formula & space group & theory & heat of formation [eV atom⁻¹] & observed \\
\hline
rhombohedral Bi₃ErO₆ & No. 148 & r2SCAN & -1.89 & - \\
tetragonal CuLiO & No. 139 & r2SCAN & -1.30 & formation enthalpy -391.9 kJ/mol (powder, 298 K, oxide melt drop solution calorimetry) \\
hexagonal Ag₃Pd₂Sr & No. 191 & r2SCAN & -0.34 & - \\
Na3SnF7 & Imma & r2SCAN+rVV10 & -2.90 & - \\
orthorhombic Ni₅ZrO₁₀B₂ & No. 26 & r2SCAN+U & -2.02 & - \\
monoclinic GaAgSeS & No. 9 & r2SCANh & -0.63 & - \\
Hg3BeS4 & I-42m & HSE06+D3 & -0.46 & - \\
HgBeSe2 & I-42d & r2SCAN+rVV10 & -0.57 & - \\
SrNbO4 & P-1 & r2SCAN+rVV10 & -2.90 & - \\
triclinic ZnGeC₈O₈N₁₂H₂₀Cl₄ & No. 2 & HSE06+D3 & -0.68 & - \\
cubic Zr₃₁FeN₃₂ & No. 221 & r2SCAN & -1.88 & - \\
double perovskite ScCa₂SbO₆ & - & r2SCAN & -2.97 & - \\
YInS3 & Pnma & r2SCAN & -1.51 & - \\
monoclinic NbSnO₄ & No. 8 & r2SCAN & -2.31 & - \\
L10 FeNi & P4/mmm & r2SCAN & -0.10 & - \\
tetragonal Sn₂TiO₆ & No. 113 & r2SCAN & -2.32 & - \\
Cu16Cd7BeSi8S32 & Cm & HSE06 & -0.66 & - \\
Ba3VO6 & Cmc21 & r2SCAN & -2.81 & - \\
orthorhombic Bi₄Ca₃ & No. 63 & r2SCAN+rVV10 & -0.76 & - \\
orthorhombic Ga₂CaS₄ & No. 66 & r2SCAN+rVV10 & -1.31 & - \\
In7Ga24ZrN32 & P-43m & r2SCANh & -0.51 & - \\
monoclinic Bi₆Y₅Ca & No. 12 & r2SCAN+rVV10 & -1.10 & - \\
tetragonal SnAl₂Ti₅ & No. 139 & PBEsol & -0.37 & - \\
TiV2C3 & Immm & r2SCAN & -0.68 & - \\